Computed values

At the HSE06, on the structure from LAK level, zinc telluride (ZnTe) shows a HSE06 electronic dielectric constant of 7.40. As measured, it has an electronic permittivity of 7.28.
According to HSE06, on the structure from r2SCANh, α-strontium metatantalate has a HSE06 electronic dielectric constant of 4.19.
At the HSE06, on the structure from r2SCANh level, tetragonal ordered Mg₀.₈₇₅Cd₀.₀₆₂₅Zn₀.₀₆₂₅O (space group #123) shows a HSE06 electronic dielectric constant of 3.16.
According to HSE06, on the structure from r2SCAN+rVV10, B1 lead selenide has a HSE06 electronic dielectric constant of 16.61. As measured, it has an electronic permittivity of 25.2 (298 K).
At the HSE06, on the structure from r2SCANh level, rhombohedral Sr₆CdHfB₆O₁₈ (space group #148) shows a HSE06 electronic dielectric constant of 3.01.
At the HSE06, on the structure from r2SCAN level, monoclinic ScSr₂F₇ (space group #14) shows a HSE06 electronic dielectric constant of 2.27.
At the HSE06, on the structure from r2SCAN level, orthorhombic Sc₂Ba₃F₁₂ (space group #71) shows a HSE06 electronic dielectric constant of 2.18.
At the HSE06, on the structure from r2SCAN+rVV10 level, beta-Al2TiO5 (space group Cmcm) shows a HSE06 electronic dielectric constant of 3.61.
At the HSE06, on the structure from r2SCAN0 level, trigonal barium zincate (BaZnO₂) (space group #152) shows a HSE06 electronic dielectric constant of 3.60.
According to HSE06, on the structure from r2SCAN, orthorhombic calcium hafnate has a HSE06 electronic dielectric constant of 3.86.
According to HSE06, on the structure from r2SCAN+rVV10, alpha-tin selenide (space group #62) has a HSE06 electronic dielectric constant of 14.44. In the lab, it shows an electronic permittivity of 16 (single crystal, along c, 295 K, far-infrared reflectance).
According to HSE06, on the structure from r2SCAN+rVV10, PdSeS (space group P212121) has a HSE06 electronic dielectric constant of 10.51.